First-principles data

MnTaN in P4/nmm was studied in r²SCAN, where its mass per unit volume equals 11.93 g cm⁻³, its E_compound − E_competing phases equals 130 meV per atom, its atomization energy per atom equals 6.07 eV atom⁻¹ and its density of states at the Fermi energy equals 0.47 per eV per atom.
tetragonal Ac1 Ge1 Sn1 in I4₁md, tetragonal was studied in r²SCAN, where its shear modulus equals 20 GPa and its Young's modulus E equals 53 GPa.
A helium interstitial (Heᵢ) in orthorhombic Co5 Si9 Th5 Y3 in Amm2, orthorhombic was studied in r²SCAN, where its He–host binding energy for a single guest atom equals -0.38 eV, its volume occupied by a single inserted He atom equals 1.7 Å^3 and its change in total cell magnetisation on addition of one helium atom equals -1.37 μ_B.
tetragonal Ca2 O5 Si1 Sr1 in I4/mcm, tetragonal was studied in GGA-PBEsol, where its shear modulus equals 66 GPa and its Young's modulus E equals 163 GPa.
Within r2SCANh, omeiite (OsAs₂) in Pnnm, orthorhombic is found to have a volume per atom of 16.9 Å³ per atom. Experiment gives it a volume of 16.82 Å³/atom (diffraction).
trigonal Co8 Cu6 Ni1 in P3̄m1, trigonal was studied in r²SCAN, where its shear modulus equals 83 GPa and its Young's modulus E equals 219 GPa.
Na5Ca7Co4N12 in Pm was studied in GGA-PBEsol (remark: the magnetic order is undecided), where its magnetic moment per atom equals 0.02 μB/atom.
Zr2AlSi2 in P4/mbm was studied in r²SCAN, where its computed bandgap energy equals 0.00 eV.